Task: estimate the OFR2 result for S in P3221 (at 0.5 GPa).
Answer: reciprocal of the direction-averaged inverse hole effective mass 1.690 m0

Q: What does r2SCAN give for monoclinic ScBiSn₂Se₂S₃ in Cm, #8 (+3.6% biaxial strain in the (001) plane)?
A: The reciprocal of the direction-averaged inverse hole effective mass is 0.406 m0, the elastic strain energy is 17.56 meV/atom and the mean in-plane stress σ∥ (positive = tensile) is 2.739 GPa.

Q: What does PBEsol give for tetragonal CdK₂H₄ in I4/mmm, #139 (remark: doubtful)?
A: The reciprocal of the direction-averaged inverse hole effective mass is 0.347 m0.

Task: estimate the LDA result for monoclinic VNbZnO₆ in Cm, #8 (-1% uniaxial strain along [100]).
Answer: reciprocal of the direction-averaged inverse hole effective mass 1.617 m0

Task: estimate the HISS result for triclinic CH₃N₃O₂Se in P1̄, #2 (remark: doubtful).
Answer: reciprocal of the direction-averaged inverse hole effective mass 3.608 m0

Task: estimate the PBEsol result for Sr3SiSe in Imma (remark: doubtful: the gap is so narrow that the bands may be inverted).
Answer: reciprocal of the direction-averaged inverse hole effective mass 0.889 m0

Task: estimate the PBEsol result for monoclinic FeKSe₂ in C2/c, #15 (+1.5% biaxial strain in the (001) plane).
Answer: reciprocal of the direction-averaged inverse hole effective mass 0.972 m0, largest single-site spin moment (m_max) 2.707 μ_B, elastic strain energy 1.183 meV/atom and mean in-plane stress σ∥ (positive = tensile) 0.542 GPa
As measured, unstrained FeKSe2 (C2/c) has an ordered moment of 3 μB (powder, for Fe, neutron diffraction).

Task: estimate the TASK result for triclinic C₆H₂B₂Cl₂O₄ in P1̄, #2 (at 2 GPa) (remark: doubtful).
Answer: reciprocal of the direction-averaged inverse hole effective mass 1.586 m0

Task: estimate the r2SCAN+D3(BJ) result for triclinic C₄H₅N₃O₂ in P1, #1 (at 8 GPa).
Answer: reciprocal of the direction-averaged inverse hole effective mass 1.368 m0

Task: estimate the r2SCAN result for tetragonal CdCs₂GeO₄ in I4̄, #82 (remark: doubtful).
Answer: reciprocal of the direction-averaged inverse hole effective mass 3.464 m0

Task: estimate the rev-vdW-DF2 result for rhombohedral Bi₂BaO₄ in R3̄m, #166.
Answer: reciprocal of the direction-averaged inverse hole effective mass 1.162 m0, GH 9.91 GPa, Young's modulus (Voigt–Reuss–Hill average) 28.11 GPa, stiffness matrix element C11 106.3 GPa and stiffness matrix element C12 89.98 GPa

Task: estimate the rVV10 result for C7H7ClO4 in P-1 (remark: doubtful).
Answer: reciprocal of the direction-averaged inverse hole effective mass 5.286 m0

Task: estimate the rev-vdW-DF2 result for trigonal HfSn₃S₃Se₅ in P3m1, #156.
Answer: reciprocal of the direction-averaged inverse hole effective mass 0.686 m0

Task: estimate the HSE06+D3 result for triclinic C₁₀H₄Cl₂N₂S in P1̄, #2 (at 3 GPa) (remark: doubtful).
Answer: reciprocal of the direction-averaged inverse hole effective mass 1.188 m0

Q: What does PBEsol give for monoclinic BiAl₂Rb₂AsH₂ in Pm, #6 (-2.4% uniaxial strain along [010], other dimensions held) (remark: doubtful)?
A: The reciprocal of the direction-averaged inverse hole effective mass is 0.223 m0.

Task: estimate the PBEsol result for monoclinic AlAgMgSe₃ in Cm, #8 (-3% uniaxial strain along [010], other dimensions held).
Answer: reciprocal of the direction-averaged inverse hole effective mass 0.834 m0, elastic strain energy 5.913 meV/atom and σ (uniaxial, tension positive) -2.492 GPa

Q: What does r2SCAN+D3(BJ) give for monoclinic SeS in C2, #5?
A: The reciprocal of the direction-averaged inverse hole effective mass is 0.912 m0.

Q: What does PBEsol give for cubic HgNiC₆N₆ in Fm3̄m, #225?
A: The reciprocal of the direction-averaged inverse hole effective mass is 1.108 m0, the GH is 5.57 GPa, the Young's modulus (Voigt–Reuss–Hill average) is 16.10 GPa, the stiffness matrix element C11 is 61.37 GPa and the stiffness matrix element C12 is 42.90 GPa.

Task: estimate the optB86b-vdW result for ZrS3 in Cmcm (at 3 GPa).
Answer: reciprocal of the direction-averaged inverse hole effective mass 1.591 m0
As measured, ZrS3 (P21/m) at ambient pressure has a hole mass of 0.87 m_e (along b, nano-ARPES).

Q: What does PBEsol give for Rb2TiWN4 in I-4 (+2% biaxial strain in the (001) plane, other dimensions held)?
A: The reciprocal of the direction-averaged inverse hole effective mass is 0.665 m0, the elastic strain energy is 5.603 meV/atom and the mean in-plane stress σ∥ (positive = tensile) is 2.300 GPa.

Q: What does PBEsol give for orthorhombic Ca₂CO₄ in Pnma, #62 (remark: doubtful)?
A: The reciprocal of the direction-averaged inverse hole effective mass is 2.096 m0.

Task: estimate the r2SCAN result for trigonal Sn₂YLaSb₂O₁₂ in P31m, #157 (+0.75% biaxial strain in the (0001) plane) (remark: doubtful).
Answer: reciprocal of the direction-averaged inverse hole effective mass 2.924 m0

Q: What does r2SCAN give for trigonal In₄SrBaO₈ in P3̄1m, #162 (remark: doubtful)?
A: The reciprocal of the direction-averaged inverse hole effective mass is 3.202 m0.

Task: estimate the LDA result for orthorhombic Pb₂SiS₄ in Ama2, #40.
Answer: reciprocal of the direction-averaged inverse hole effective mass 0.776 m0

Task: estimate the r2SCAN result for SnSi4O9 in C2 (at 3 GPa) (remark: doubtful).
Answer: reciprocal of the direction-averaged inverse hole effective mass 2.719 m0

Task: estimate the WC result for monoclinic ordered RuAs₁.₅P₀.₅ in Pm, #6.
Answer: reciprocal of the direction-averaged inverse hole effective mass 0.261 m0

Q: What does r2SCAN give for rhombohedral Al₂Ga₄InN₇ in R3m, #160?
A: The reciprocal of the direction-averaged inverse hole effective mass is 0.636 m0.

Q: What does LDA give for Al3GaSe6 in Cm (+3% biaxial strain in the (001) plane, other dimensions held)?
A: The reciprocal of the direction-averaged inverse hole effective mass is 0.602 m0.

Q: What does GLLB-SC give for monoclinic SnPbSr₄S₆ in C2/m, #12 (remark: doubtful)?
A: The reciprocal of the direction-averaged inverse hole effective mass is 0.505 m0.

Q: What does r2SCAN give for tetragonal Y₂CuPSe₂ in I4̄m2, #119?
A: The reciprocal of the direction-averaged inverse hole effective mass is 1.125 m0.

Task: estimate the PBEsol+D3(BJ) result for orthorhombic CO in Pnma, #62.
Answer: reciprocal of the direction-averaged inverse hole effective mass 5.494 m0

Q: What does r2SCAN give for monoclinic Sn₃Pb₂O₈ in C2/m, #12 (remark: doubtful)?
A: The reciprocal of the direction-averaged inverse hole effective mass is 1.151 m0.